Calculated properties

| formula | space group | case | theory | remark | result | experiment |
|---|---|---|---|---|---|---|
| Fe<sub>6</sub>Ge<sub>2</sub>Si<sub>3</sub>Sn | P3m1, No. 156 | +3.6% axial strain along [0001] at fixed cross-section | SevenNet-0 (machine-learned potential) | - | strain energy per atom 13.05 meV/atom; σ<sub>uniaxial</sub> (tensile > 0) 8.108 GPa | - |
| HfN<sub>2</sub>V | Pmmm, No. 47 | - | SevenNet-0 (machine-learned potential) | - | formation energy -1.3 eV/atom | - |
| rhombohedral BaO<sub>3</sub>Ti | R3m, No. 160 | +0.8% axial strain in the [0001] direction | PBE | - | strain energy per atom 0.434 meV/atom; σ<sub>uniaxial</sub> (tensile > 0) 1.458 GPa | - |
| CoNi | Fd-3m, No. 227 | - | r2SCAN+rVV10 | - | average DOS within approximately ±0.4 eV of the Fermi level 0.965 states/eV per atom; spin polarisation in the vicinity of the Fermi level -75.42 %; maximum spin magnetic moment on a single atom 1.877 Bohr magnetons | CoNi (Fm-3m): ordered moment 1.8 μB (for Co, neutron diffraction) |
| VPtTe4 | P2/m | -0.75% uniaxial strain along [001] | LDA | - | average DOS within approximately ±0.2 eV of the Fermi level 0.665 states/eV per atom; spin polarisation in the vicinity of the Fermi level 54.29 %; maximum spin magnetic moment on a single atom 1.621 Bohr magnetons | - |
| O<sub>9</sub>Pb<sub>3</sub>Ti<sub>2</sub>Zr | Pm, No. 6 | (010) in-plane biaxial strain of +0.8% | PBE | - | d<sub>max</sub> from O to its first coordination shell 2.137 Å; ε<sub>⊥</sub> (normal to the (010) plane) -0.596 % | - |
| CoRuSi<sub>2</sub> | P2<sub>1</sub>, No. 4 | (001) in-plane biaxial strain of -3% | WC | doubtful: the average over energy may be far from the value at the Fermi level itself, and can even change the other way | average DOS within approximately ±0.2 eV of the Fermi level 0.706 states/eV per atom | - |
| MnCo2B | Pnma | - | PBEsol | - | average volume per atom 9 Å3/atom | - |
| Cu2ZnSnS4 | I-4 | - | rSCAN | doubtful: it includes the strain energy of another functional's geometry | formation energy -0.6 eV/atom | formation enthalpy -467.6 kJ/mol |
| ordered GaTe<sub>0.5</sub>Se<sub>0.5</sub> | - | 2D slab | r2SCAN+D3(BJ) | - | effective mass of electrons 0.17 mₑ | - |
| Al<sub>3</sub>AsPSb | Cm, No. 8 | - | PBEsol | - | crystallographic density D<sub>x</sub> 3.577 g/cm^3; mean nearest-neighbour (NN) spacing 2.435 Å; lattice parameter a 13.51 Å; lattice constant b 4.075 Å; unit-cell parameter c 5.754 Å; angle β between the conventional lattice vectors a and c 115.2 degrees | - |
| YAl3Te4 | I422 | - | r2SCAN | - | average volume per atom 28 Å3/atom | - |
| C<sub>2</sub>SiTi | P3m1, No. 156 | (0001) in-plane biaxial strain of -0.8% | PBEsol | - | average volume per atom 11 Å3/atom | - |
| Au<sub>4</sub>O<sub>4</sub>V | I-4, No. 82 | at the lattice parameters of Ag<sub>4</sub>VO<sub>4</sub> | PBE | - | average DOS within approximately ±0.2 eV of the Fermi level 0.393 states/eV per atom | - |
| Al<sub>3</sub>BN<sub>6</sub>Sc<sub>2</sub> | P3m1, No. 156 | - | MACE-MPA-0 (machine-learned potential) | without LO-TO splitting | ω<sub>max</sub>(Γ) 1002 cm⁻¹ | - |
| ZrTaF6 | Fm-3m | - | PBE | - | formation energy -2.9 eV/atom | - |